Calculated properties

1. TiTaMo2 (P4/mmm): HSE12 density of states within about 0.4 eV of the Fermi energy 0.988 states/eV per atom
2. CaPt₃PdB (P6/mmm), Au incorporated on the Pd sublattice, 1/6 substitution: r2SCAN density of states within about 0.4 eV of the Fermi energy 0.391 states/eV per atom
3. AlB2-type scandium diboride, vanadium incorporated on the Sc sublattice, 1/8 substitution: optB88-vdW density of states within about 0.4 eV of the Fermi energy 0.267 states/eV per atom
4. BaPdSiGe₂ (I4mm): r2SCAN density of states within about 0.4 eV of the Fermi energy 0.336 states/eV per atom
5. ZrTiCSe (P-6m2), neutral Zr interstitial, 32-atom cell: HSE06 density of states within about 0.4 eV of the Fermi energy 0.310 states/eV per atom
6. SrYO (P1̄), neutral Sr vacancy defect (12-fold site), supercell of 36 atoms: LDA density of states within about 0.4 eV of the Fermi energy 0.764 states/eV per atom
7. Mn₃Fe₂Si₃ (P6₃/mcm), Bi incorporated on the Si sublattice, 8.33% Bi substitution: WC density of states within about 0.4 eV of the Fermi energy 0.753 states/eV per atom, spin polarization near the Fermi level -42.78 %, net spin magnetic moment per cell 46.44 μ_B, largest atomic spin magnetic moment 3.154 μ_B
8. Sc₃InC (R3̄m), Tl incorporated on the In sublattice, 1/7 substitution: PBEsol (remark: doubtful: the average over energy may be far from the value at the Fermi level itself, and can even change the other way) density of states within about 0.4 eV of the Fermi energy 0.319 states/eV per atom
9. Ir2Al8Ge (C2/m), Sn substituting for Al (15-fold site), 12.5% Sn: mBEEF density of states within about 0.4 eV of the Fermi energy 0.207 states/eV per atom
10. Ta₂NiPd₁₁Al₂ (I4/mmm): r2SCAN density of states within about 0.4 eV of the Fermi energy 0.198 states/eV per atom, mixing energy relative to TaPd₆Al and TaNi₆Al in the P4/mmm structure 3.685 meV atom⁻¹
11. TaCo₂Al (Fm3̄m), Pb incorporated on the Al sublattice, 1/8 substitution: PBEsol density of states within about 0.4 eV of the Fermi energy 0.601 states/eV per atom, spin polarization near the Fermi level -18.61 %, net spin magnetic moment per cell 15.74 μ_B, largest atomic spin magnetic moment 1.000 μ_B
12. Ti₈Si₂C₃N₃ (P3̄m1), Zr incorporated on the Ti sublattice (next to 6 N), 12.5% Zr substitution: PBEsol density of states within about 0.4 eV of the Fermi energy 0.306 states/eV per atom
13. Fe3Si (Fm-3m): PBEsol density of states within about 0.4 eV of the Fermi energy 0.924 states/eV per atom, spin polarization near the Fermi level 19.46 %, largest atomic spin magnetic moment 2.484 μ_B [lab value: ordered moment = 1.35 μB (DO3 ordered, for Fe, polarized neutron diffraction)]
14. cubic Laves phase YbIr₂, neutral Ir vacancy defect, supercell of 24 atoms: PBEsol density of states within about 0.4 eV of the Fermi energy 0.879 states/eV per atom
15. BaAuAl₆ (P4/mmm), Ga incorporated on the Al sublattice (5-fold site), 1/24 substitution: PBEsol density of states within about 0.4 eV of the Fermi energy 0.254 states/eV per atom
16. Sc3CoIn2 (P4/mmm), neutral Co vacancy, 24-atom cell: HSE06 density of states within about 0.4 eV of the Fermi energy 0.335 states/eV per atom, spin polarization near the Fermi level 4.83 %, largest atomic spin magnetic moment 1.798 μ_B
17. V7Rh (Im-3m), neutral V-on-Rh antisite, 32-atom cell: TASK density of states within about 0.4 eV of the Fermi energy 1.215 states/eV per atom
18. Ti₆IrGe₂ (P6̄2m), neutral Ge vacancy defect, supercell of 27 atoms: PBEsol density of states within about 0.4 eV of the Fermi energy 1.169 states/eV per atom
19. Ca₂Pt₃Zn (R3̄m), neutral N interstitial, supercell of 24 atoms: r2SCAN density of states within about 0.4 eV of the Fermi energy 0.337 states/eV per atom
20. Nb3SnS6 (P6322), neutral S-on-Sn antisite, 40-atom cell: mBEEF density of states within about 0.4 eV of the Fermi energy 0.436 states/eV per atom
21. CaNi₄O₈ (R3̄m): PBEsol (remark: doubtful: the moment doesn't fit the electron count, so bands are partly filled on this k-mesh) density of states within about 0.4 eV of the Fermi energy 0.614 states/eV per atom, spin polarization near the Fermi level 32.69 %, largest atomic spin magnetic moment 1.236 μ_B
22. Sc₆Ge₂PTe₃ (C2/m): r2SCAN density of states within about 0.4 eV of the Fermi energy 0.273 states/eV per atom
23. Ba₂SrMgO (P4/mmm), Y incorporated on the Ba sublattice, 1/12 substitution: BLYP density of states within about 0.4 eV of the Fermi energy 0.740 states/eV per atom
24. Pt₂Al (Pnma), Cd incorporated on the Al sublattice, 1/8 substitution: PBEsol density of states within about 0.4 eV of the Fermi energy 0.389 states/eV per atom